Calculated properties

Within PBE+D3(BJ), VBrCl in #8 (pressure: 1 GPa) is found to have a unit-cell parameter a of 5.986 angstrom, a b of 3.654 angstrom, a lattice parameter c of 5.878 angstrom, a D_calc of 4.298 g/cm3, a ⟨d_NN⟩ of 2.499 angstrom and a shortest bond length from Cl to its first coordination sphere of 2.463 angstrom.
Within PBE, InGaN2 in P-6m2 is found to have a unit-cell parameter a of 3.599 angstrom, a lattice parameter c of 4.856 angstrom, a D_calc of 6.480 g/cm3, a ⟨d_NN⟩ of 2.078 angstrom and a shortest distance between gallium and a neighbouring atom of 2.078 angstrom.
Ag6ZnSn in Pmm2 (at 10 GPa) was studied in r2SCAN, where its mean atomic volume equals 16 Å³/atom.
Sn₂Au₃Ni₃ in #25 was studied in PBEsol, where its electronic DOS in a window of about ±0.2 eV centered on the Fermi energy equals 0.593 states/eV per atom.
Sn₈AuSb in #21 was studied in PBE, where its mean atomic volume equals 28 Å³/atom.
Within GW (G₀W₀@PBE), NiHfGe in #216 (+2% biaxial strain parallel to (001)) is found to have a theoretical minimum direct band gap of 1.861 eV.
MoWTe₄ in #187 (ε_[1-100] = +1.6%, uniaxial) was studied in rev-vdW-DF2 (remark: without LO-TO splitting), where its highest optical phonon frequency at Γ equals 281 1/cm.
Within r2SCAN, Al3P2As in Imm2 (remark: without LO-TO splitting) is found to have a highest optical phonon frequency at Γ of 436 1/cm.
Hg3STe2 in P3m1 was studied in PET-OMAD-S (machine-learned potential), where its elastic stiffness constant C44 equals 10.44 GPa, its ν (Hill average) equals 0.367, its longitudinal sound velocity v_l (polycrystalline) equals 2.787 km/s, its speed of sound (shear waves, polycrystal) equals 1.276 km/s and its Debye temperature from elastic constants equals 135.6 K.
beta-GaSe in P63/mmc was studied in PET-OMAD-S+D3(BJ) (machine-learned potential), where its mean atomic volume equals 23 Å³/atom. When it is measured, the volume is 24.24 Å³/atom (diffraction).
Ag14Co2O9 in P-3 was studied in PBE+U, where its unit-cell parameter a equals 7.326 angstrom and its lattice parameter c equals 8.220 angstrom.
Au₅V₂Ti in #72 was studied in PBE, where its mean atomic volume equals 17 Å³/atom.
Ni₃Co₃FeMn in #47 was studied in LDA (remark: doubtful), where its net magnetization equals 1.0 μB/atom.
Within MACE-MPA-0 (machine-learned potential), Zn4SeSTe2 in P2/m is found to have a ΔH_f of -0.3 eV atom⁻¹.
Al₂GaP₃ in #8 (ε_[001] = +4.5%, uniaxial) was studied in PBE, where its mean atomic volume equals 21 Å³/atom.
PdTi₃Si₄ in #6 ((001) in-plane biaxial strain of +2%, no out-of-plane cell relaxation) was studied in r2SCAN, where its theoretical VBM–CBM gap equals 0.0 eV.
AlGaIn₂Se₆ in #187 was studied in LDA, where its theoretical VBM–CBM gap equals 0.0 eV.
W₆Ta in #139 was studied in PET-MAD-S 1.6 (machine-learned potential), where its elastic stiffness constant C44 equals 114.3 GPa.
AlGaBP₃ in #156 was studied in PBE, where its ΔH_f equals -0.2 eV atom⁻¹.
CaLaPd4Ge4 in C2/m (-1.5% uniaxial strain along [010]) was studied in PET-OMat-S (machine-learned potential), where its total energy per atom referenced to zero strain equals 1.300 meV per atom and its uniaxial stress (tension positive) equals -1.288 GPa.
W₃VNb₂ in #65 was studied in SevenNet-0 (machine-learned potential), where its ΔH_f equals -0.2 eV atom⁻¹.
orthorhombic ferrous selenide in #67 (+0.75% biaxial strain parallel to (001)) was studied in HSE06, where its net magnetization equals 0.0 μB/atom.
AlTi₆SiC₄ in #187 (ε_[11-20] = -1%, uniaxial) was studied in PBE, where its lattice parameter c equals 18.21 angstrom, its D_calc equals 4.375 g/cm3, its ⟨d_NN⟩ equals 2.215 angstrom, its shortest bond length from C to its first coordination sphere equals 2.071 angstrom, its longest C bond length in the first coordination shell equals 2.206 angstrom and its mean ε_trans equals 0.199 %. When unstrained Ti3Si0.5Al0.5C2 (alloy, P63/mmc) is measured, the density is 4.35 g/cm³ (polycrystal, 298 K).
Within PBEsol, FeVN₂ in #115 is found to have an electronic DOS in a window of about ±0.2 eV centered on the Fermi energy of 0.777 states/eV per atom, a mean Fermi speed of 2.195 10⁵ m/s, a spin polarisation near the Fermi level of -0.64 % and a largest single-site spin moment (m_max) of 0.340 μ_B.